At the vdW-DF-cx level, TiVMn2S8 (P-1) (remark: doubtful: it includes the strain energy of another functional's geometry) shows a formation energy from the elements of -1.04 eV atom⁻¹. At the DFT-PBEsol level, Y5ScSiSe3S2 (Cm) shows a formation energy from the elements of -1.81 eV atom⁻¹. According to r2SCAN+rVV10, ScInSi2O7 (C2) has a formation energy from the elements of -3.06 eV atom⁻¹. According to r2SCAN+rVV10, Sc5Co4Cu (P4/mmm) has a formation energy from the elements of -0.26 eV atom⁻¹. According to LAK, post-titanite CaGe2O5 (remark: doubtful: it includes the strain energy of another functional's geometry) has a formation energy from the elements of -2.33 eV atom⁻¹. At the DFT-PBEsol level, Ba3Au4Cu2 (C2/m) shows a formation energy from the elements of -0.49 eV atom⁻¹. At the PET-OMat-S (machine-learned potential) level, Y4AsTe3 (I4/mmm) shows a formation energy from the elements of -1.39 eV atom⁻¹. At the rVV10 level, a sheet of MoReS4 (Cm) (1 layer) shows a formation energy from the elements of -0.61 eV atom⁻¹. According to DFT-r2SCAN, NbCo2B2 (Cmc21) has a formation energy from the elements of -0.46 eV atom⁻¹. At the PET-OMat-S (machine-learned potential) level, Y2Rh2Zn (C2/c) shows a formation energy from the elements of -0.75 eV atom⁻¹. According to MACE-MPA-0 (machine-learned potential), Ir8Mg5CdSi2 (Amm2) has a formation energy from the elements of -0.39 eV atom⁻¹. At the HSE06+D3(BJ) level, Ta2CSeTe (P3m1) (remark: doubtful: it includes the strain energy of another functional's geometry) shows a formation energy from the elements of -0.77 eV atom⁻¹. According to DFT-PBEsol, Ag3PSe4 (I-42m) has a formation energy from the elements of -0.06 eV atom⁻¹. At the r2SCAN+D3(BJ) level, a 2D sheet of HfTi2Te6 (P-31m) (1-layer slab) shows a formation energy from the elements of -0.76 eV atom⁻¹. According to optB88-vdW, Y3Cu3Al2In (Amm2) (remark: doubtful: it includes the strain energy of another functional's geometry) has a formation energy from the elements of -0.49 eV atom⁻¹. At the DFT-PBEsol level, ZrCuSn (Pnma) shows a formation energy from the elements of -0.46 eV atom⁻¹. According to SevenNet-0 (machine-learned potential), YAG (Y3Al5O12) (Ia-3d) has a formation energy from the elements of -3.31 eV atom⁻¹. Measurements on it find a formation enthalpy of -7177 kJ/mol (298 K, calorimetry). At the DFT-HSE06 level, La2Sc2N2O3 (Cm) shows a formation energy from the elements of -2.56 eV atom⁻¹. According to PET-MAD-S 1.6 (machine-learned potential), RbNaPb2SbAs (Cm) has a formation energy from the elements of -0.41 eV atom⁻¹. At the DFT-r2SCAN level, RhAg7 (Fm-3m) shows a formation energy from the elements of 0.08 eV atom⁻¹. According to SevenNet-l3i5 (machine-learned potential), YScSi (I4/mmm) has a formation energy from the elements of -0.67 eV atom⁻¹. At the SevenNet-l3i5 (machine-learned potential) level, Pb3SnSe4 (Cmmm) shows a formation energy from the elements of -0.53 eV atom⁻¹. At the DFT-PBEsol level, Cs2LiIrBr6 (P-3m1) shows a formation energy from the elements of -1.33 eV atom⁻¹. According to mBEEF, monazite-type SrSeO4 (remark: doubtful: it includes the strain energy of another functional's geometry) has a formation energy from the elements of -1.96 eV atom⁻¹. As measured, SrSeO4 (P21/c) has a formation enthalpy of -1143 kJ/mol, or -1.974 eV/atom (298 K). At the r2SCAN+SOC level, Ti2In3 (P4/m) (remark: doubtful: it includes the strain energy of another functional's geometry) shows a formation energy from the elements of -0.21 eV atom⁻¹. According to vdW-DF-cx, Cu4Sn3Bi (Pmm2) has a formation energy from the elements of 0.07 eV atom⁻¹. At the PET-OMat-S (machine-learned potential) level, MgCdPbHgSe4 (I-4) shows a formation energy from the elements of -0.59 eV atom⁻¹. According to DFT-PBEsol, Mg3CdTa2Pd18 (I4mm) has a formation energy from the elements of -0.49 eV atom⁻¹. According to DFT-r2SCAN, NiAuIn2 (P-3m1) has a formation energy from the elements of -0.22 eV atom⁻¹. At the DFT-r2SCAN level, Sr2AlGeAs (P21/m) shows a formation energy from the elements of -0.85 eV atom⁻¹. At the DFT (LDA) level, Zr2SO3I4 (P1) (remark: doubtful: it includes the strain energy of another functional's geometry) shows a formation energy from the elements of -1.73 eV atom⁻¹. At the DFT-HSE06 level, Pb2Sn2S3Se (P4mm) shows a formation energy from the elements of -0.46 eV atom⁻¹.